Computed values

formula, space group, system, lab value, functional, remark, EA [eV]
(001)-oriented NaCl-type SnSe surface, -, 14.9 Å thick layer, "SnSe (orthorhombic (GeS-type, Pnma)): electron affinity = 4.03 eV ((100) face, photoemission plus optical absorption)", DFT-PBEsol, -, 4.01
(010)-oriented Zn5SSe3Te surface, "Imm2, no. 44", 6.0 Å thick layer, -, DFT-PBE, -, 3.33
(11-20)-oriented In2Ga2AlAs5 surface, "R3m, no. 160", 6.3 Å thick layer, -, DFT-PBE, -, 4.60
(001)-oriented SnGeO4 surface, "P21/c, no. 14", 7.5 Å thick layer, -, DFT-PBE, -, 6.61
(11-20)-oriented In2GaP3 surface, "P3m1, no. 156", 8.1 Å thick layer, -, HSE06@PBE, -, 3.74
(100)-oriented Sc3InN4 surface, "I4/mmm, no. 139", 6.8 Å thick layer, -, AM05, -, 2.45
W2MoTe2SSe3, -, two-dimensional structure, -, hybrid DFT (HSE06), doubtful, 3.42
(11-20)-oriented Sn4GeSeTe4 surface, "R3m, no. 160", 6.5 Å thick layer, -, DFT-PBEsol, -, 4.20
(110)-oriented thortveitite-type Cd2V2O7 surface, -, 16.6 Å thick layer, -, TPSS, -, 4.53
(11-20)-oriented SrFCl surface, "P63/mmc, no. 194", 8.2 Å thick layer, -, PBE+D3, -, 1.45
TlI, -, "(110) film, about 15 Å thick, with In for the outermost Tl", -, DFT (LDA), -, 4.24
(100)-oriented In4AlP5 surface, "Imm2, no. 44", 8.3 Å thick layer, -, DFT-PBE, -, 3.95
Sn3SiS4Se4, -, two-dimensional structure, -, DFT-PBE, doubtful, 5.61
Ge2NPO, Cc, "(010) surface, 9.3 Å film", -, AM05, -, 4.23
CdZnSe2, P3m1, "(11-20) surface, 6.2 Å film", -, HSE06@PBE, -, 3.63
α-LiAlO2, R-3m, "(11-20) surface, 7.1 Å film", -, DFT-PBE, -, 2.39